Calculated properties

palladium ditelluride (PdTe₂) (Pa3̄, no. 205)
functional: rVV10
bulk modulus: 70 GPa
measured: PdTe2 (trigonal layered CdI2-type, P-3m1): bulk modulus = 62.9 GPa (powder, 300 K, high-pressure XRD)

In3GaSb2Bi2 (Cm)
functional: DFT (PBEsol)
V/N: 34.6 Å3/atom

delafossite YCuO₂ (R3̄m, no. 166)
functional: DFT (PBEsol)
calculated band gap: 2.62 eV
measured: YCuO2 (phase not stated): optical gap = 3.5 eV

α-SnCN₂H₅I₃ (Amm2, no. 38), uniaxial strain ∥ [010]: +1.5%
functional: PBEsol+D3(BJ)
electron band mass: 0.21 m0

WMoS₆ (Cmmm, no. 65)
functional: PET-OMAD-S (machine-learned potential)
remark: without LO-TO splitting
highest Γ-point phonon frequency: 499 cm^-1

antiperovskite Sc₃AlC (Pm3̄m, no. 221)
functional: DFT (PBEsol)
formation energy per atom: -0.62 eV atom⁻¹

sinoite (disilicon dinitride oxide), uniaxial strain ∥ [100]: +1.2%
functional: DFT-LDA
V/N: 11.9 Å3/atom
measured: unstrained Si2N2O (Cmc21): volume = 11.70 Å³/atom (diffraction)

vacancy-ordered double perovskite cesium hafnium chloride, biaxial ε∥ = -1.5%, (110) plane
functional: DFT (PBEsol)
strain energy: 1.264 meV atom⁻¹
mean biaxial stress (tension positive): -0.359 GPa

Ag₅PS₄Cl₂ (Amm2, no. 38), biaxial ε∥ = -1.6%, (010) plane
functional: DFT (PBE)
cell length a: 7.328 Å
lattice parameter b: 11.40 Å
c-axis length: 6.251 Å
density: 4.894 g/cm3
mean nearest-neighbour (NN) spacing: 2.350 Å
shortest Cl–X distance (X in the first shell): 2.613 Å
measured: Ag5PS4Cl2 (Amm2): a = 7.409, b = 11.143, c = 6.258 Å (diffraction, on the paper's own axes)

GaAl3O6 (R3)
functional: revPBE
remark: doubtful: it includes the strain energy of another functional's geometry
formation energy per atom: -2.58 eV atom⁻¹

gadolinium bismuthide (GdBi) (Fm3̄m, no. 225), (111) plane strained biaxially by +1.6%, remaining dimensions unchanged
functional: DFT-LDA
remark: doubtful
N(E) within ~0.2 eV of EF: 0.157 states/eV per atom
near-EF spin polarization: 16.19 %

SiGeO₄ (P2₁, no. 4), biaxial ε∥ = +3%, (001) plane
functional: DFT (PBE)
remark: doubtful
hole effective mass mh* harmonically averaged over directions: 2.844 m0

InGaAl₂P₄ (Amm2, no. 38)
functional: RPBE+D3
calculated minimum direct band gap: 1.496 eV

Bi2InSb3Te9, sheet
functional: PBE+D3(BJ)
remark: doubtful
E_vac − E_CBM: 4.47 eV

SnGeSi₂O₈ (P3, no. 143)
functional: PBE+D3
calculated band gap: 3.24 eV

alpha-tungsten trioxide (P4/ncc, no. 130)
functional: AM05
remark: doubtful: it includes the strain energy of another functional's geometry
formation energy per atom: -2.08 eV atom⁻¹
measured: WO3 (monoclinic, P21/c): formation enthalpy = -842.7 kJ/mol (298 K)

TiGeSiO₆ (P2, no. 3), [001] axis strained by -3.6%, remaining dimensions unchanged
functional: DFT (PBEsol)
calculated minimum direct band gap: 4.414 eV

ScAl₃B₂N₆ (P3m1, no. 156)
functional: PET-MAD-S 1.6 (machine-learned potential)
remark: without LO-TO splitting
highest Γ-point phonon frequency: 1142 cm^-1

LuF3 (P-3m1)
functional: DFT (PBE)
electron band mass: 0.52 m0

Si2As3PO14 (P1), +2% biaxial strain in the (001) plane
functional: DFT (PBEsol)
electron band mass: 0.48 m0

CrZnSSe (Cm, no. 8)
functional: DFT (PBE)
remark: not the ground state
density: 4.359 g/cm3
mean nearest-neighbour (NN) spacing: 2.382 Å
cell length a: 6.944 Å
lattice parameter b: 3.867 Å
c-axis length: 6.926 Å
cell angle beta (conventional cell): 110.7 deg

SnSi₅ (P3m1, no. 156)
functional: DFT (PBEsol)
stiffness matrix element C44: 43.92 GPa

Ga₄P₃Sb (Cm, no. 8)
functional: PET-OMat-S (machine-learned potential)
V/N: 22.9 Å3/atom

Ga₄AlP₅ (R3m, no. 160)
functional: PET-OMat-S+D3(BJ) (machine-learned potential)
V/N: 20.2 Å3/atom